Calculated properties

According to HSE06, CsAsF6 (space group R-3) has a calculated band gap of 7.86 eV.
At the GW (G0W0 from PBE) level, WMoO6 (space group Amm2) shows a calculated band gap of 2.33 eV.
According to LDA, orthorhombic BaTiO3 (+0.75% biaxial strain in the (010) plane) has a calculated band gap of 2.06 eV. Measurements on unstrained BaTiO3 (P4mm) find a band gap of 3.3 eV.
According to PBE, Pb2HfTiO6 (space group P4/mmm) (at 8 GPa) has a calculated band gap of 1.67 eV.
At the HSE06@PBE level, SnGeO2 (space group P4/nmm) shows a calculated band gap of 1.49 eV.
According to TPSS, Ba2Ag2CSe (space group P-6m2) (at 1.5 GPa) has a calculated band gap of 0.00 eV.
According to r2SCANh, Ca3AsSb (space group Pm-3m) has a calculated band gap of 1.42 eV.
At the PBEsol+D3(BJ) level, LiF (space group Fm-3m) shows a calculated band gap of 9.09 eV. In the lab, LiF (Fm-3m) shows a band gap of 14.2 eV (bulk).
At the r²SCAN level, K2TaNbO6 (space group R3m) (-3% biaxial strain in the (11-20) plane) shows a calculated band gap of 2.52 eV. In the lab, unstrained KTa0.5Nb0.5O3 (alloy) shows a band gap of 3.6 eV.
According to HSE06@PBE, K2NiF4-type Ba2PbO4 (+1.8% shear strain between [001] and [110]) has a calculated band gap of 2.21 eV. In the lab, unstrained Ba2PbO4 (tetragonal, I4/mmm) shows a band gap of 1.7 eV (powder).
At the HSE03 level, a sheet of CrNbS4 (on the lattice of CrNbSe4) shows a calculated band gap of 0.00 eV.
According to PBE, K2SeBr6 (space group Fm-3m) (at 2 GPa) has a calculated band gap of 1.41 eV.
At the HSE06@PBE level, ilmenite-type MgSnO3 (space group R-3) shows a calculated band gap of 4.12 eV. Experimentally, MgSnO3 (phase not stated) has an optical gap of 3.38 eV (film, direct allowed, spray-deposited from 1:1 Mg:Sn solution, annealed at 500 C, Tauc plot).
According to LDA, Se5Te (space group C2) (-1.5% biaxial strain in the (010) plane) has a calculated band gap of 0.17 eV.
According to HSE06@PBE, B6P (space group R-3m) has a calculated band gap of 3.21 eV. In the lab, it shows a band gap of 3.3 eV (300 K, indirect).
At the LDA level, W3Mo2 (space group Fmmm) (-3.6% biaxial strain in the (100) plane, other dimensions held) shows a calculated band gap of 0.00 eV.